DFT results

| Formula | Space group | System | Functional | Remark | Result | expt. |
|---|---|---|---|---|---|---|
| MgCd3Se2Te2 | No. 156 | - | SevenNet-0 (machine-learned potential) | - | elastic constant C44 10.08 GPa; Poisson's ratio ν_H in the Hill approximation 0.371; isotropic aggregate V_P 3.220 km s⁻¹; aggregate shear-wave velocity V_S 1.457 km s⁻¹; elastic Debye temperature θ_D 153.5 K | - |
| CaPbF4 | R-3m | - | GW (G0W0 from PBE) | - | computed min. direct gap 7.365 eV | - |
| Cs2InBiF6 | No. 225 | - | DFT-LDA | - | hole conductivity effective mass (directional harmonic mean) 0.247 m_0 | - |
| HfNb2N3 | No. 164 | - | PW91 | - | computed E_gap 0.00 eV | - |
| ordered HgCl0.5I0.5 | No. 107 | under uniaxial strain of +1% in the [110] direction | DFT-LDA | - | V/N 29.3 Å³/atom | - |
| MgZn7Se8 | Pm | - | DFT (PBE) | - | computed E_gap 1.43 eV | - |
| Heusler Ru2TiSn | No. 225 | in the unit cell of Ru2FeSn | MACE-MPA-0 (machine-learned potential) | - | bulk modulus B_0 243 GPa | - |
| SnSe | - | nanosheet | RPBE | doubtful: it relaxed to a cell whose proportions differ from the given one's by over 8% | ionization potential 4.52 eV | - |
| ordered Sc0.25Al0.75N | No. 156 | - | DFT-LDA | - | computed E_gap 2.91 eV | - |
| Hf2SnSiO8 | I-4m2 | - | DFT (PBE) | - | formation energy from the elements -2.75 eV/atom | - |
| ordered Ge0.25Si0.75O2 | No. 65 | - | PBE+D3(BJ) | - | electron effective mass 0.42 m_0 | - |
| ordered Zn0.75Cd0.25 | No. 139 | - | PET-OMat-S (machine-learned potential) | - | V/N 17.2 Å³/atom | - |
| Nd2NiO4 | No. 139 | - | HSEsol | not the ground state | computed E_gap 0.00 eV | - |
| WSeTe | No. 62 | - | r²SCAN+rVV10 | doubtful: it includes the strain energy of another functional's geometry | total energy with respect to the Pnnm-ordered phase 4.831 meV per atom | - |
| HgMnAl4Se8 | No. 216 | - | HSE06 hybrid DFT | not the ground state | computed E_gap 1.77 eV | - |
| CsCl-type CoSi | No. 221 | - | DFT (PBEsol) | - | mean density of states in a window of roughly ±0.2 eV centred on E_F 0.911 states/eV per atom; Fermi-surface average of v_F 2.621 10⁵ m/s; spin polarization near E_F -51.99 %; highest spin moment of any atom 0.437 Bohr magnetons | - |
| WN | No. 186 | - | PET-OMAD-S (machine-learned potential) | - | formation energy from the elements -0.24 eV/atom | WN (phase not stated): formation enthalpy = -24 kJ/mol |
| SnBiSbTe4 | - | nanosheet, biaxially strained in plane by +2% | DFT (PBEsol) | - | electron effective mass 0.09 m_0 | - |
| WAsI | No. 187 | - | r2SCAN meta-GGA | doubtful: it includes the strain energy of another functional's geometry | formation energy from the elements 0.49 eV/atom | - |
| MnGa2S4 | No. 82 | spin-restricted | DFT (PBE) | doubtful: it includes the strain energy of another functional's geometry | energy relative to the FM-initialized state 2118 meV per Mn atom | - |
| NbSnSe4 | - | sheet | DFT (PBE) | - | mean density of states in a window of roughly ±0.2 eV centred on E_F 0.490 states/eV per atom | - |
| wurtzite InAs | - | - | HSE06 hybrid DFT | - | computed E_gap 0.47 eV | InAs (wurtzite, P63mc): band gap = 0.44 eV (nanostructure, 300 K, polarized photocurrent spectroscopy) |
| ScInO3 | No. 161 | - | MACE-MPA-0+D3(BJ) (machine-learned potential) | - | elastic constant C44 74.11 GPa; Poisson's ratio ν_H in the Hill approximation 0.311; isotropic aggregate V_P 6.929 km s⁻¹; aggregate shear-wave velocity V_S 3.628 km s⁻¹; elastic Debye temperature θ_D 522.1 K | - |
| TaNbO5 | No. 10 | +0.75% (001) biaxial strain | HSE06@PBE | - | computed E_gap 4.41 eV | - |
| RuCo2NiSi8 | No. 160 | under uniaxial strain of -3% in the [0001] direction | DFT (PBE) | - | mean transverse strain ε_trans 1.018 % | - |
| CaVCl5 | No. 15 | - | DFT (PBE) | doubtful: it includes the strain energy of another functional's geometry | formation energy from the elements -1.67 eV/atom | - |
| ScYN2 | No. 156 | - | DFT (PBE) | - | hole conductivity effective mass (directional harmonic mean) 0.468 m_0; Hill shear modulus 49.13 GPa; isotropic Young's modulus in the Voigt–Reuss–Hill (VRH) scheme 130.7 GPa; elastic constant C11 179.2 GPa; elastic constant C12 133.6 GPa | - |
| SnGeS2Se2 | - | sheet | DFT (PBEsol) | doubtful | EA 5.69 eV | - |
| YSc2Al3N6 | No. 12 | +1% (001) biaxial strain | DFT-LDA | - | hole conductivity effective mass (directional harmonic mean) 0.467 m_0 | - |
| ordered Ga0.5In0.5Sb | No. 8 | - | DFT (PBE) | - | V/N 26.4 Å³/atom | - |
| GaAlAs2 | Cm | - | DFT (PBEsol) | - | V/N 23.0 Å³/atom | - |
| ZrCuInBi | No. 129 | +1% (001) biaxial strain | DFT (PBE) | - | mean density of states in a window of roughly ±0.2 eV centred on E_F 0.464 states/eV per atom; energy relative to the unstrained structure 1.560 meV per atom | - |